Simulation summary

BeSe (P63/mmc)
functional: r2SCAN meta-GGA
mean atomic volume: 14.8 Å³/atom

SnGe5O12 (P-31m)
functional: r2SCAN meta-GGA
mean atomic volume: 9.6 Å³/atom

Na5Sn2Bi (P4/mmm)
functional: r2SCAN+rVV10
mean atomic volume: 26.3 Å³/atom

NbTeS4 (Cmc2_1)
functional: vdW-DF3-opt2
mean atomic volume: 22.9 Å³/atom

RhRuTc6Y4 (P-3m1)
functional: r2SCAN meta-GGA
mean atomic volume: 18.1 Å³/atom

Tl2Pt (Fm-3m)
functional: r2SCAN meta-GGA
mean atomic volume: 24.6 Å³/atom
measured: Tl2Pt (I4/mcm): volume = 21.58 Å³/atom (diffraction)

AgOs3B2 (P-6m2)
functional: r2SCAN+rVV10
mean atomic volume: 12.1 Å³/atom

TiHfPb2O6 (P4mm)
functional: r2SCAN meta-GGA
mean atomic volume: 13.6 Å³/atom

Ho13Na14F53 (P1)
functional: r2SCAN0
mean atomic volume: 12.8 Å³/atom

V3Ir2CrO12 (Imm2)
functional: r2SCAN+U
mean atomic volume: 12.1 Å³/atom

NbZrN (P4/mmm)
functional: r2SCAN meta-GGA
mean atomic volume: 14.2 Å³/atom

Cd2Se3S (Pm)
functional: r2SCAN+rVV10
mean atomic volume: 24.2 Å³/atom